Computed values

At the PBEsol+D3(BJ) level, C8H8O2Se2 [P-1] shows a theoretical band gap of 1.1 eV.
At the HSE12s level, TaNbSn4 [I422] (+4.5% biaxial strain in the (110) plane) shows a theoretical band gap of 0.0 eV.
At the HSE06 level, Pb₅TeSe₄ [C2/m] (under 3 GPa pressure) shows a theoretical band gap of 0.7 eV.
According to WC, BaTeH₆ [C2] has a theoretical band gap of 1.1 eV.
At the HSE06 level, MoO2 [Pbcn] shows a theoretical band gap of 0.0 eV.
According to LDA, RhAg3Pd2 [P4/mmm] has a theoretical band gap of 0.0 eV.
At the HSE06 level, MgCdS₂ [P3m1] (keeping the MgZnS₂ lattice) shows a theoretical band gap of 3.4 eV.
At the PBEsol level, HfTi₂Mo₂N₅ [R3̄m] shows a theoretical band gap of 0.0 eV.
At the WC level, Sn₂PbSi₅ [Cmm2] shows a theoretical band gap of 0.0 eV.
At the HSE06 level, Ta₇Ir [Pm3̄] shows a theoretical band gap of 0.0 eV.
According to DD-PBE0, Be₂Sn₂P₃Sb [C2] has a theoretical band gap of 0.8 eV.
At the HSE06 level, CsSnBiBr₆ [P3̄1m] shows a theoretical band gap of 0.4 eV.
According to r²SCAN+SOC, HfRhP [Pnma] (+3% (001) biaxial strain, out-of-plane dimension fixed) has a theoretical band gap of 0.0 eV.
At the HSE06 level, WSnPt₂S₈ [C2/m] shows a theoretical band gap of 0.0 eV.
According to LDA (VWN), ScZrBi [I4/mmm] (-4.5% (110) biaxial strain, out-of-plane dimension fixed) has a theoretical band gap of 0.0 eV.
At the HSE06+D3(BJ) level, In₅BiTe₉ [Cm] shows a theoretical band gap of 0.5 eV.
At the HSE06 level, Rb₄ZrTiAs₄ [I222] shows a theoretical band gap of 1.0 eV.
At the r²SCAN-L level, Ti₄InPbN₂ [P6̄m2] (-3.6% (0001) biaxial strain, out-of-plane dimension fixed) shows a theoretical band gap of 0.0 eV.
At the r²SCAN+D3(BJ) level, C₁₆H₄₈Ge₄Al₂P₂ [P1̄] shows a theoretical band gap of 4.2 eV.
At the SCAN0 level, Mg₂Pb₂P₃As [C2] (keeping the Mg₂Sn₂P₃As lattice) shows a theoretical band gap of 1.9 eV.
According to vdW-DF-cx, LaCuPb [P63mc] (+1.5% biaxial strain in the (10-10) plane, other dimensions held) has a theoretical band gap of 0.0 eV.
At the PBEsol level, AgNiI4 [C2] (+4.5% shear strain between [010] and [100]) shows a theoretical band gap of 0.0 eV.
According to r2SCAN, Ca₃LuNP₂ [Immm] has a theoretical band gap of 0.7 eV.
According to r²SCAN+rVV10, FeSbO₄ [I4₁md] (under biaxial strain of -1.2% in the (001) plane) has a theoretical band gap of 1.1 eV.
At the PBEsol level, stannite-type Cu₂CdSnS₄ (-0.5% strain applied along the [100] axis) shows a theoretical band gap of 0.0 eV. Experimentally, unstrained Cu2CdSnS4 (I-42m) has a band gap of 1.38 eV.
According to rev-vdW-DF2, Zr2Hf2PtSe10 [P3m1] (+0.75% uniaxial strain along [11-20]) has a theoretical band gap of 0.0 eV.
According to HSE06, K₂AgAuS₂ [C2/m] has a theoretical band gap of 3.1 eV.
At the r2SCAN level, FeNi₅Pd [Imm2] shows a theoretical band gap of 0.0 eV.
According to sX-LDA, OsO₄ [I4̄2m] has a theoretical band gap of 4.0 eV.
At the r2SCAN level, Cd₆HgSe₇ [R3m] shows a theoretical band gap of 0.5 eV.
At the HSE06 level, ScInGaTiO6 [R3] (remark: doubtful) shows a theoretical band gap of 1.7 eV.
At the r²SCAN+D3(BJ) level, C₂₄H₁₆S₂ [P2₁/c] (under 0.5 GPa pressure) shows a theoretical band gap of 1.8 eV.